- orthorhombic AgBiSeCl2 (#63): DFT (r2SCAN) ΔE$_f$ -0.74 eV/atom
- Cs$_2$MnF$_5$ (Cmc2$_1$): PET-OMat, harmonic (on a structure that the potential relaxed and DFT didn't) minimum optical mode frequency at Γ from a machine-learning force field (MLFF, imaginary modes negative) 35 cm⁻¹, highest zone-centre mode wavenumber from an ML force field neglecting LO/TO splitting 562 cm⁻¹, lowest phonon frequency at cell-doubling wavevectors from a machine-learning potential (negative if imaginary) 20 cm⁻¹, wavenumber of the largest imaginary mode from a machine-learned force field (written as negative, 0 if absent) 0 cm⁻¹, highest phonon frequency from a machine-learned interatomic potential 585 cm⁻¹, average phonon frequency from a machine-learning interatomic potential 200 cm⁻¹
- LaIrPbH$_2$ (P6$_3$/mmc): DFT (r2SCAN) B$_0$ 95 GPa
- LiBePO4 (I-4): DFT (PBE) theoretical direct band gap 6.85 eV
- TlBiO$_2$ (P4mm): HSE06+D3 magnetic moment per atom 0.00 μ_B/atom
- manganese disulphide (MnS$_2$) (P$\bar{3}$m1): r2SCAN+rVV10 mass density 3.60 g cm⁻³, E$_{compound}$ − E$_{competing}$ phases -58 meV/atom, cohesive energy 4.00 eV/atom; vs experiment: MnS2 (Pa-3): density = 3.46 g/cm³
- Li$_7$CuF$_9$ (Cm): DFT (r2SCAN) (remark: the magnetic order is undecided) magnetic moment per atom 0.06 μ_B/atom
- Tl$_2$Ag$_2$HfSe$_4$ (C2/m): hybrid DFT (HSE06) theoretical direct band gap 1.10 eV
- La2MgO2Se2 (P42/nmc): DFT (PBE) V/N 22.1 Å^3/atom
- Li7SbO6 (R3): DFT (r2SCAN) magnetic moment per atom 0.00 μ_B/atom
- CoFeSe4 (P21/c): r2SCAN+rVV10 theoretical energy gap 0.00 eV
- Sc$_5$Cl$_4$F$_{11}$ (P4/mmm): DFT (r2SCAN) magnetic moment per atom 0.00 μ_B/atom
- epsilon-Bi2O3 (Pccn): r2SCAN+D4 V/N 17.6 Å^3/atom; vs experiment: volume = 17.62 Å³/atom (293 K, diffraction)
- CoRh2Pt2 (P4/mmm): DFT (r2SCAN) mass density 15.61 g cm⁻³, E$_{compound}$ − E$_{competing}$ phases 20 meV/atom, cohesive energy 5.46 eV/atom, DOS at the Fermi level 0.97 per eV per atom
- RbNaCdTe2 (P3m1): HSEsol magnetic moment per atom 0.00 μ_B/atom
- FeCo$_3$NiAl$_3$ (R$\bar{3}$m), double counting: fixed, kelvin: 600: PBEsol+DMFT at 600 K with a fixed double counting, paramagnetic E$_g$ (DMFT, paramagnetic) 0.0 eV, largest long-lived local moment of the paramagnet along a single axis from dynamical mean-field theory 2.4 μ_B, maximum DMFT instantaneous local moment √⟨m_z²⟩ 2.65 μ_B
- Tl$_2$TcBr$_6$ (Fm$\bar{3}$m): DFT (r2SCAN) ΔE$_f$ -0.84 eV/atom
- B$_{13}$C$_2$ (R$\bar{3}$m): DFT (PBE) magnetic moment per atom 0.00 μ_B/atom
- Ba$_2$La$_2$NiTe$_2$O$_{12}$ (R$\bar{3}$): r2SCAN+U magnetic moment per atom 0.00 μ_B/atom
- Cs$_3$PtF (Cmcm): DFT (r2SCAN) V/N 35.1 Å^3/atom
- Ba$_5$Mn$_2$Te$_2$F$_{10}$ (R$\bar{3}$m): DFT (r2SCAN) magnetic polarization (J = μ_0M) from r2SCAN 0.00 T
- BaSrNi2O4 (C2/m): DFT (r2SCAN) max. atomic moment 1.21 μ_B, magnetization 0.00 T, energetic preference for ferromagnetism over the lowest-lying alternative ordering -313 meV per magnetic atom
- Y2TeI4 (C2/m): DFT (r2SCAN) theoretical energy gap 1.33 eV
- BaAu$_2$O$_4$ (I4$_1$/a): hybrid DFT (HSE06) theoretical direct band gap 3.12 eV
- Rb2CuAuSe2 (P2/m): hybrid DFT (HSE06) theoretical energy gap 2.22 eV
- RbAg$_2$SbTe$_3$ (Cm): r2SCAN+rVV10 ΔE$_f$ -0.34 eV/atom
- K$_2$Ag$_2$F$_5$ (P2$_1$/m): DFT (r2SCAN) max. atomic moment 0.28 μ_B, magnetization 0.00 T, magnitude of the spin polarisation of the Fermi-level density of states 0.0 %, energetic preference for ferromagnetism over the lowest-lying alternative ordering -7 meV per magnetic atom
- Zr$_2$CSe MAX phase: r2SCAN+rVV10 ΔE$_f$ -1.42 eV/atom
- WC-type niobium(III) nitride: DFT (r2SCAN) ΔE$_f$ -1.34 eV/atom; vs experiment: NbN (phase not stated): formation enthalpy = -235.9 kJ/mol (298 K)
- Rb$_2$MoCl$_6$ (Fm$\bar{3}$m): DFT (PBE) theoretical energy gap 0.00 eV
- plumbous oxide (PbO) (P$\bar{4}$2$_1$m): r2SCAN+rVV10 mass density 9.91 g cm⁻³, E$_{compound}$ − E$_{competing}$ phases 31 meV/atom, cohesive energy 4.22 eV/atom; vs experiment: PbO (litharge (tetragonal), P4/nmm): density = 9.35 g/cm³; PbO (phase not stated): cohesive energy = 3.43 eV per atom (heats of formation)
- Li$_2$CrF$_6$ (P4$_2$/mnm): DFT (r2SCAN) mass density 3.26 g cm⁻³, E$_{compound}$ − E$_{competing}$ phases -50 meV/atom, cohesive energy 4.32 eV/atom